When KCoO2 (space group P4/nmm, no. 129) is calculated with HSE06 hybrid DFT (remark: not the ground state), the cell length a is 3.806 Å, the c is 8.004 Å, the crystal density is 3.725 g/cm3 and the mean distance to the closest neighbouring atom is 2.047 Å. As measured, it has a = 3.811, c = 7.908 Å (powder diffraction) and a density of 3.65 g/cm³ (tetragonal, powder, directly measured, not X-ray density). When La2AgF8 (space group C2/m, no. 12) is calculated with r2SCAN meta-GGA, the cell length a is 7.569 Å, the length of lattice vector b is 11.33 Å, the c is 4.423 Å, the crystal density is 4.883 g/cm3, the mean distance to the closest neighbouring atom is 2.233 Å and the conventional unit cell angle β is 105.5 °. We ran r2SCAN meta-GGA on La2RuZn3 (space group R-3m, no. 166) and found that its cell length a is 5.423 Å, its c is 14.01 Å, its crystal density is 8.032 g/cm3 and its mean distance to the closest neighbouring atom is 2.881 Å. When SrCa2S3 (space group P-3m1) is calculated with r2SCAN meta-GGA, the cell length a is 4.114 Å, the c is 10.09 Å, the crystal density is 2.965 g/cm3 and the mean distance to the closest neighbouring atom is 2.892 Å. When La3AlC (space group Pm-3m, no. 221) is calculated with r2SCAN meta-GGA, the cell length a is 5.220 Å, the crystal density is 5.321 g/cm3, the mean distance to the closest neighbouring atom is 2.826 Å and the average distance from La to its 2 nearest neighbors is 2.610 Å. We ran r2SCAN meta-GGA on Zr3NiO (space group Cmcm, no. 63) ((010)-plane biaxial strain: -0.75%) and found that its cell length a is 3.310 Å, its length of lattice vector b is 11.01 Å, its c is 8.721 Å, its crystal density is 7.278 g/cm3, its mean distance to the closest neighbouring atom is 2.360 Å and its shortest O nearest-neighbour distance is 2.288 Å. We ran HSE06 hybrid DFT on Cd3HgZn2Te6 (space group P3m1) (at 1.5 GPa) and found that its cell length a is 4.487 Å, its c is 22.10 Å, its crystal density is 6.180 g/cm3, its mean distance to the closest neighbouring atom is 2.722 Å, its shortest Zn nearest-neighbour distance is 2.637 Å and its maximum first-shell Zn–neighbour separation r_max is 2.703 Å. We ran r2SCAN meta-GGA on K3P (space group P63/mmc) and found that its cell length a is 5.676 Å, its c is 10.04 Å, its crystal density is 1.758 g/cm3, its mean distance to the closest neighbouring atom is 3.299 Å, its shortest K nearest-neighbour distance is 3.277 Å and its maximum first-shell K–neighbour separation r_max is 3.691 Å. As measured, it has a = 5.69, c = 10.05 Å (Na3As type).